Within SCAN, LaRu4P12 (Im-3, cubic) is found to have a G (polycrystalline average) of 113 GPa, an effective isotropic Young modulus Y of 279 GPa, an isotropic Poisson's ratio of 0.237, an elastic modulus C11 of 322 GPa, an elastic modulus C12 of 105 GPa and an elastic modulus C13 of 105 GPa.

Within PBE0, half-Heusler ZrCoSb is found to have a G (polycrystalline average) of 91.7 GPa, an effective isotropic Young modulus Y of 230 GPa, an isotropic Poisson's ratio of 0.252, an elastic modulus C11 of 310 GPa, an elastic modulus C12 of 77.0 GPa and an elastic modulus C13 of 77.0 GPa. In experiments on ZrCoSb (F-43m), the Young's modulus is 201 GPa.

pyrite-type MnS2 was studied in rVV10, where its G (polycrystalline average) equals 97.3 GPa, its effective isotropic Young modulus Y equals 234 GPa, its isotropic Poisson's ratio equals 0.200, its elastic modulus C11 equals 321 GPa, its elastic modulus C12 equals 34.3 GPa and its elastic modulus C13 equals 34.3 GPa.

Within r2SCAN+U, rutile CoF2 is found to have a G (polycrystalline average) of 31.4 GPa, an effective isotropic Young modulus Y of 86.3 GPa, an isotropic Poisson's ratio of 0.376, an elastic modulus C11 of 124 GPa, an elastic modulus C12 of 113 GPa and an elastic modulus C13 of 93.8 GPa. Experimentally, CoF2 (P42/mnm) has a shear modulus of 37.71 GPa (rutile, 298 K, Hill average from single-crystal elastic constants, ultrasonic pulse) and a Poisson's ratio of 0.347 (rutile, 298 K, Hill average from single-crystal elastic constants, ultrasonic pulse).

Ca4Al6WO16 (I-43m, cubic) was studied in revTPSS, where its G (polycrystalline average) equals 34.5 GPa, its effective isotropic Young modulus Y equals 90.9 GPa, its isotropic Poisson's ratio equals 0.320, its elastic modulus C11 equals 108 GPa, its elastic modulus C12 equals 72.2 GPa and its elastic modulus C13 equals 72.2 GPa.

rock-salt CsH (Fm-3m) was studied in revPBE, where its G (polycrystalline average) equals 5.99 GPa, its effective isotropic Young modulus Y equals 14.2 GPa, its isotropic Poisson's ratio equals 0.187, its elastic modulus C11 equals 15.7 GPa, its elastic modulus C12 equals 3.5 GPa and its elastic modulus C13 equals 3.5 GPa.

Within LAK, CaFeSi2O6 (C2/c, monoclinic) is found to have a G (polycrystalline average) of 56.3 GPa, an effective isotropic Young modulus Y of 146 GPa, an isotropic Poisson's ratio of 0.300, an elastic modulus C11 of 224 GPa, an elastic modulus C12 of 93.7 GPa and an elastic modulus C13 of 70.2 GPa. In the lab, it shows a shear modulus of 61 GPa (hedenbergite, single crystal, 298 K, isotropic aggregate value).

Within r2SCAN, 2H-GaS is found to have a G (polycrystalline average) of 17.0 GPa, an effective isotropic Young modulus Y of 41.5 GPa, an isotropic Poisson's ratio of 0.217, an elastic modulus C11 of 118 GPa, an elastic modulus C12 of 29.7 GPa and an elastic modulus C13 of 5.0 GPa. In experiments on it, the C11 is 155 GPa (β, neutron scattering), the C12 is 33 GPa (295 K, ultrasound) and the C13 is 15 GPa (295 K, ultrasound).

chalcopyrite AgGaSe2 was studied in revPBE, where its G (polycrystalline average) equals 17.4 GPa, its effective isotropic Young modulus Y equals 46.2 GPa, its isotropic Poisson's ratio equals 0.328, its elastic modulus C11 equals 61.8 GPa, its elastic modulus C12 equals 37.0 GPa and its elastic modulus C13 equals 37.3 GPa. Experimentally, it has a C11 of 80.1 GPa (inelastic neutron scattering), a C12 of 51.6 GPa (inelastic neutron scattering) and a C13 of 52.6 GPa (inelastic neutron scattering).

calcite CaCO3 was studied in vdW-DF2, where its G (polycrystalline average) equals 33.4 GPa, its effective isotropic Young modulus Y equals 87.7 GPa, its isotropic Poisson's ratio equals 0.311, its elastic modulus C11 equals 153 GPa, its elastic modulus C12 equals 58.5 GPa and its elastic modulus C13 equals 54.8 GPa. As measured, CaCO3 (R-3c) has a shear modulus of 32 GPa (calcite, isotropic polycrystal average), a Young's modulus of 88.3 GPa (polycrystal, compacted powder, extrapolated to zero porosity, four-point beam bending), a Poisson's ratio of 0.317 (calcite, 298 K, Hill average of single-crystal stiffnesses, ultrasonic pulse), a C11 of 144 GPa (single crystal, at 273 or 293 K), a C12 of 54.2 GPa (calcite, single crystal) and a C13 of 54.64 GPa (calcite, single crystal, 300 K).

gray tin (Sn) was studied in PBEsol, where its G (polycrystalline average) equals 22.3 GPa, its effective isotropic Young modulus Y equals 56.7 GPa, its isotropic Poisson's ratio equals 0.273, its elastic modulus C11 equals 62.4 GPa, its elastic modulus C12 equals 31.3 GPa and its elastic modulus C13 equals 31.3 GPa. As measured, Sn (Fd-3m) has a C11 of 69 GPa (semiconducting form) and a C12 of 29 GPa (diamond). As measured, Sn (tetragonal, I41/amd) has a shear modulus of 18.4 GPa. As measured, Sn (β (white), I41/amd) has a Poisson's ratio of 0.332. As measured, Sn (β, I41/amd) has a Young's modulus of 49.9 GPa (293 K).

perovskite KZnF3 (Pm-3m) was studied in optB88-vdW, where its G (polycrystalline average) equals 36.9 GPa, its effective isotropic Young modulus Y equals 95.6 GPa, its isotropic Poisson's ratio equals 0.297, its elastic modulus C11 equals 134 GPa, its elastic modulus C12 equals 50.8 GPa and its elastic modulus C13 equals 50.8 GPa. When it is measured, the shear modulus is 39.2 GPa (cubic perovskite, 295 K, Hill average of measured single-crystal elastic constants, ultrasonic pulse), the Poisson's ratio is 0.289 (perovskite, 295 K, Hill average of measured single-crystal constants, ultrasonic pulse), the C11 is 134.5 GPa and the C12 is 52.7 GPa.

YB6 (Pm-3m, cubic) was studied in r2SCAN, where its G (polycrystalline average) equals 84.2 GPa, its effective isotropic Young modulus Y equals 218 GPa, its isotropic Poisson's ratio equals 0.296, its elastic modulus C11 equals 480 GPa, its elastic modulus C12 equals 28.2 GPa and its elastic modulus C13 equals 28.2 GPa. Experimentally, it has a Young's modulus of 383 GPa.

C15 CaAl2 was studied in MS2, where its G (polycrystalline average) equals 43.0 GPa, its effective isotropic Young modulus Y equals 104 GPa, its isotropic Poisson's ratio equals 0.213, its elastic modulus C11 equals 123 GPa, its elastic modulus C12 equals 29.3 GPa and its elastic modulus C13 equals 29.3 GPa. Measurements on it find a Young's modulus of 85.5 GPa (nanoindentation) and a C11 of 97 GPa.

Bi2Ge3O9 (P63/m, hexagonal) was studied in optB88-vdW, where its G (polycrystalline average) equals 32.0 GPa, its effective isotropic Young modulus Y equals 79.9 GPa, its isotropic Poisson's ratio equals 0.247, its elastic modulus C11 equals 106 GPa, its elastic modulus C12 equals 22.8 GPa and its elastic modulus C13 equals 34.1 GPa.

Within HSEsol, matlockite-type SrClF is found to have a G (polycrystalline average) of 28.2 GPa, an effective isotropic Young modulus Y of 72.4 GPa, an isotropic Poisson's ratio of 0.285, an elastic modulus C11 of 97.1 GPa, an elastic modulus C12 of 29.6 GPa and an elastic modulus C13 of 43.2 GPa. When it is measured, the C11 is 93.8 GPa (ultrasonic and Brillouin scattering) and the C12 is 29.6 GPa (ultrasonic and Brillouin scattering).

Within revPBE+D3, Fe2P (P-62m, hexagonal) is found to have a G (polycrystalline average) of 106 GPa, an effective isotropic Young modulus Y of 275 GPa, an isotropic Poisson's ratio of 0.299, an elastic modulus C11 of 347 GPa, an elastic modulus C12 of 123 GPa and an elastic modulus C13 of 196 GPa.

chalcopyrite AgGaS2 was studied in MS2, where its G (polycrystalline average) equals 17.2 GPa, its effective isotropic Young modulus Y equals 47.5 GPa, its isotropic Poisson's ratio equals 0.382, its elastic modulus C11 equals 87.8 GPa, its elastic modulus C12 equals 60.2 GPa and its elastic modulus C13 equals 58.4 GPa. Measurements on it find a shear modulus of 19 GPa, a Young's modulus of 52 GPa, a Poisson's ratio of 0.37, a C11 of 86.5 GPa (chalcopyrite), a C12 of 58.4 GPa (chalcopyrite, Brillouin scattering) and a C13 of 59.6 GPa (average of published measurements).

rock-salt LaS (Fm-3m) was studied in r2SCAN+D3, where its G (polycrystalline average) equals 42.5 GPa, its effective isotropic Young modulus Y equals 110 GPa, its isotropic Poisson's ratio equals 0.292, its elastic modulus C11 equals 212 GPa, its elastic modulus C12 equals 25.7 GPa and its elastic modulus C13 equals 25.7 GPa.

half-Heusler LaPdBi was studied in rVV10, where its G (polycrystalline average) equals 30.0 GPa, its effective isotropic Young modulus Y equals 78.6 GPa, its isotropic Poisson's ratio equals 0.311, its elastic modulus C11 equals 118 GPa, its elastic modulus C12 equals 45.1 GPa and its elastic modulus C13 equals 45.1 GPa. Experimentally, LaPdBi (F-43m) has a Young's modulus of 83 GPa (half-Heusler, polycrystal, PEM).

Cs2AgBiBr6 (Fm-3m) was studied in B3LYP, where its G (polycrystalline average) equals 6.18 GPa, its effective isotropic Young modulus Y equals 16.6 GPa, its isotropic Poisson's ratio equals 0.348, its elastic modulus C11 equals 26.1 GPa, its elastic modulus C12 equals 14.2 GPa and its elastic modulus C13 equals 14.2 GPa. As measured, it has a Young's modulus of 22.6 GPa, a C11 of 40.2 GPa (single crystal, 293 K, Brillouin light scattering) and a C12 of 17.63 GPa (single crystal, inelastic X-ray scattering).

LiN3 (C2/m) was studied in revPBE+D3, where its G (polycrystalline average) equals 14.9 GPa, its effective isotropic Young modulus Y equals 39.9 GPa, its isotropic Poisson's ratio equals 0.336, its elastic modulus C11 equals 67.0 GPa, its elastic modulus C12 equals 19.6 GPa and its elastic modulus C13 equals 17.7 GPa.

Er (P63/mmc) was studied in r2SCAN+D3, where its G (polycrystalline average) equals 32.7 GPa, its effective isotropic Young modulus Y equals 79.1 GPa, its isotropic Poisson's ratio equals 0.210, its elastic modulus C11 equals 92.4 GPa, its elastic modulus C12 equals 31.6 GPa and its elastic modulus C13 equals 17.5 GPa. In experiments on it, the shear modulus is 28.3 GPa (CRC handbook value), the Young's modulus is 73.4 GPa (hcp), the Poisson's ratio is 0.237 (polycrystal, 295 K), the C11 is 86.34 GPa (hexagonal, single crystal, 298 K), the C12 is 29.4 GPa (hexagonal, single crystal, 298 K) and the C13 is 22.7 GPa (hcp, single crystal, 298 K, adiabatic).

Within r2SCAN0, rock-salt TbN is found to have a G (polycrystalline average) of 135 GPa, an effective isotropic Young modulus Y of 323 GPa, an isotropic Poisson's ratio of 0.198, an elastic modulus C11 of 360 GPa, an elastic modulus C12 of 87.2 GPa and an elastic modulus C13 of 87.2 GPa.

CeCu2Si2 (I4/mmm) was studied in r2SCAN, where its G (polycrystalline average) equals 77.6 GPa, its effective isotropic Young modulus Y equals 190 GPa, its isotropic Poisson's ratio equals 0.221, its elastic modulus C11 equals 215 GPa, its elastic modulus C12 equals 46.2 GPa and its elastic modulus C13 equals 75.1 GPa.

Within r2SCAN0, inverse spinel MgFe2O4 (Imma, orthorhombic) is found to have a G (polycrystalline average) of 91.6 GPa, an effective isotropic Young modulus Y of 238 GPa and an isotropic Poisson's ratio of 0.301. Experimentally, MgFe2O4 (alloy, Fd-3m) has a shear modulus of 80.1 GPa (ultrasonics at 300 MPa).

B2 RuAl was studied in B3LYP, where its G (polycrystalline average) equals 92.4 GPa, its effective isotropic Young modulus Y equals 241 GPa, its isotropic Poisson's ratio equals 0.305, its elastic modulus C11 equals 314 GPa, its elastic modulus C12 equals 153 GPa and its elastic modulus C13 equals 153 GPa. Measurements on RuAl (Pm-3m) find a shear modulus of 106 GPa (polycrystal, experimental column of Table 8), a Young's modulus of 271 GPa (polycrystal, experimental column of Table 8) and a Poisson's ratio of 0.28 (polycrystal, experimental column of Table 8).

hexagonal close-packed Tm was studied in PBE+D3, where its G (polycrystalline average) equals 32.9 GPa, its effective isotropic Young modulus Y equals 80.2 GPa, its isotropic Poisson's ratio equals 0.220, its elastic modulus C11 equals 92.0 GPa, its elastic modulus C12 equals 27.7 GPa and its elastic modulus C13 equals 23.3 GPa. Experimentally, Tm (P63/mmc) has a shear modulus of 30.5 GPa (hexagonal), a Young's modulus of 74 GPa (hexagonal), a Poisson's ratio of 0.213 (polycrystal, 295 K), a C11 of 92.5 GPa (ultrasonic velocities at room temperature) and a C12 of 33.5 GPa (ultrasonic velocities at room temperature).

rock-salt YbSe (Fm-3m) was studied in r2SCAN, where its G (polycrystalline average) equals 44.5 GPa, its effective isotropic Young modulus Y equals 106 GPa, its isotropic Poisson's ratio equals 0.194, its elastic modulus C11 equals 151 GPa, its elastic modulus C12 equals 11.5 GPa and its elastic modulus C13 equals 11.5 GPa.

InVO4 (Cmcm, orthorhombic) was studied in vdW-DF2, where its G (polycrystalline average) equals 39.0 GPa, its effective isotropic Young modulus Y equals 99.4 GPa, its isotropic Poisson's ratio equals 0.275, its elastic modulus C11 equals 181 GPa, its elastic modulus C12 equals 58.2 GPa and its elastic modulus C13 equals 60.8 GPa.

Within r2SCAN, geikielite (MgTiO3) is found to have a G (polycrystalline average) of 96.6 GPa, an effective isotropic Young modulus Y of 246 GPa, an isotropic Poisson's ratio of 0.273, an elastic modulus C11 of 349 GPa, an elastic modulus C12 of 147 GPa and an elastic modulus C13 of 92.4 GPa.

rock-salt EuS was studied in HSE06, where its G (polycrystalline average) equals 36.4 GPa, its effective isotropic Young modulus Y equals 87.9 GPa, its isotropic Poisson's ratio equals 0.209, its elastic modulus C11 equals 121 GPa, its elastic modulus C12 equals 15.2 GPa and its elastic modulus C13 equals 15.2 GPa. In experiments on EuS (Fm-3m), the C11 is 130 GPa (ultrasonic velocity) and the C12 is 11 GPa (ultrasonic velocity).